When NbP₂ [C2/m, No. 12] (ε_biax = -3% in the (010) plane) is calculated with r2SCAN, the lattice constant a is 8.605 Å, the lattice constant b is 3.364 Å, the lattice constant c is 7.331 Å, the density is 5.544 g/cm³, the mean distance to the nearest neighbour is 2.404 Å and the shortest distance from Nb to its first shell of neighbours is 2.524 Å. Measurements on unstrained NbP2 (C2/m) find a density of 5.392 g/cm³ (X-ray).
We ran MEAM (force field) on Pd₅Cu₃ [P4/mmm, No. 123] (strained +0.75% in shear between [100] and [001]) and found that its energy relative to the unstrained cell is 0.186 meV/atom and its shear stress is 0.603 GPa.
We ran r2SCAN+D3(BJ) on CSe₂ [P4₂/mnm, No. 136] (P = 0.5 GPa) and found that its lattice constant a is 5.398 Å, its lattice constant c is 5.865 Å, its density is 3.302 g/cm³, its mean distance to the nearest neighbour is 1.688 Å and its mean distance from the Se site to its first shell of neighbours is 1.688 Å.
We ran r2SCAN+D3(BJ) on C₂Cl₄N₃P [Cmcm, No. 63] (P = 1 GPa) and found that its hole mass (harmonic mean over directions) is 1.627 m_e.
When TaIr2Co [Amm2] (on the lattice of MoIr2Co) is calculated with r2SCAN, the elastic Debye temperature is 431.9 K.
When La₂AsN [P4/mmm, No. 123] is calculated with MACE-MPA-0+D3(BJ) (machine-learned potential), the volume is 23.7 Å³/atom.
We ran PET-OMAD-S (machine-learned potential) on B₂Al₃N₄P [I4̄m2, No. 119] and found that its volume is 9.8 Å³/atom.
When Mg5HgS4Se2 [P3m1] (-3% biaxial strain in the (11-20) plane) is calculated with LDA, the mean electron effective mass is 0.20 m_e.
When TiGaF₆ [R3̄, No. 148] is calculated with r2SCAN, the formation energy is -3.25 eV/atom.
When 1T-PtS₂ [P3̄m1, No. 164] (ε_biax = +3% in the (101̄0) plane) is calculated with rVV10 (remark: doubtful: the gap is so narrow that the bands may be inverted), the mean electron effective mass is 0.28 m_e.
When Ca₃LaSe₄ [Cmmm, No. 65] is calculated with PET-OMAD-S (machine-learned potential), the volume is 25.8 Å³/atom.
We ran PBEsol on Zr6W [R-3] and found that its volume is 21.0 Å³/atom.
When Hf₃Ni₄ [I4/mmm, No. 139] is calculated with PBEsol, the volume is 14.8 Å³/atom.
When IrSe₂ [P4₂/mnm, No. 136] is calculated with LDA, the volume is 20.2 Å³/atom. In experiments on IrSe2 (Pnma), the volume is 19.35 Å³/atom (diffraction).
When Ba₂TiSnO₆ [Fm3̄m, No. 225] is calculated with HSE06, the volume is 13.3 Å³/atom.
When UCu2Si2 [P4/nmm] (+1% biaxial strain in the (100) plane) is calculated with SevenNet-l3i5 (machine-learned potential), the energy relative to the unstrained cell is 1.811 meV/atom and the mean in-plane stress, positive in tension is 1.853 GPa.
When HfRhIn₅ [P4/mmm, No. 123] is calculated with MACE-MPA-0 (machine-learned potential) (remark: without LO-TO splitting), the highest zone-center phonon frequency is 187 cm-1.
When SbSeCl [Cm, No. 8] is calculated with HISS+SOC, the calculated band gap is 1.71 eV.
When Ga3AlPSb3 [R3m] (+0.5% biaxial strain in the (0001) plane) is calculated with PBEsol, the density of states within about 0.2 eV of the Fermi level is 0.047 states/eV per atom, the energy relative to the unstrained cell is 0.457 meV/atom and the mean in-plane stress, positive in tension is 0.601 GPa.
When SnSi₈C [R3m, No. 160] is calculated with r2SCAN, the lattice constant a is 3.788 Å, the lattice constant c is 46.89 Å, the density is 3.038 g/cm³, the mean distance to the nearest neighbour is 2.248 Å, the shortest distance from Si to its first shell of neighbours is 1.885 Å and the longest distance from Si to its first shell of neighbours is 2.574 Å.
We ran HISS on LaNiO₆I [P312, No. 149] and found that its net magnetic moment is 0.22 μB/atom.
We ran r2SCAN on Zr₂NiGeSi [C2/m, No. 12] ((001) plane strained biaxially by +2.4%, remaining dimensions unchanged) and found that its mean distance to the nearest neighbour is 2.533 Å, its shortest distance from Ni to its first shell of neighbours is 2.314 Å and its longest distance from Ni to its first shell of neighbours is 2.484 Å.
We ran r2SCAN on SrGeP₂O₈ [C2/m, No. 12] (ε_biax = +2.4% in the (001) plane) and found that its onset of strong absorption (10 per μm) is 5.985 eV, its reflectance at 589 nm is 6.579 %, its refractive index at 589 nm is 1.690, its extinction coefficient at 589 nm is 0.000, its refractive index at 193 nm is 1.937 and its extinction coefficient at 193 nm is 0.183.
When NaGaCl3Br [Cm] is calculated with evGW0@r2SCAN, the calculated band gap is 7.46 eV.
We ran r2SCAN on ordered Mg₀.₂₅Cd₀.₂₅Zn₀.₂₅Hg₀.₂₅Te [Pmm2, No. 25] (under uniaxial strain of +2% in the [010] direction) and found that its mean electron effective mass is 0.10 m_e.
When Ba₂AuN [R3̄m, No. 166] is calculated with MACE-MPA-0 (machine-learned potential), the bulk modulus is 36 GPa.
When rock salt NpAs is calculated with HISS, the density of states within about 0.2 eV of the Fermi level is 0.637 states/eV per atom, the spin polarisation near the Fermi level is 61.59 % and the largest spin moment on one atom is 3.311 μB. In the lab, it shows an ordered moment of 2.5 μB (NaCl type, single crystal, for Np, field-induced ferromagnetic state at 50 kOe, neutron diffraction).
We ran LDA on NiTa₂Cl₁₂ [P1̄, No. 2] (under uniaxial strain of -3.6% in the [100] direction) and found that its largest spin moment on one atom is 1.342 μB.
We ran PET-OMat-S (machine-learned potential) on Co₂Sb₃ [R3̄c, No. 167] and found that its bulk modulus is 97 GPa.
When UAl₂ [Fd3̄m, No. 227] (under uniaxial strain of +1% in the [001] direction) is calculated with CHGNet 0.3.0 (machine-learned potential), the volume is 19.1 Å³/atom.
When MnIr₃Al₂ [P3̄m1, No. 164] (P = 20 GPa) is calculated with HSE06, the calculated band gap is 0.00 eV.
We ran r2SCAN on LaTaO₄ [Pbca, No. 61] ((001) plane strained biaxially by +2.4%, remaining dimensions unchanged) and found that its hole mass (harmonic mean over directions) is 1.018 m_e, its energy relative to the unstrained cell is 18.90 meV/atom and its mean in-plane stress, positive in tension is 8.224 GPa.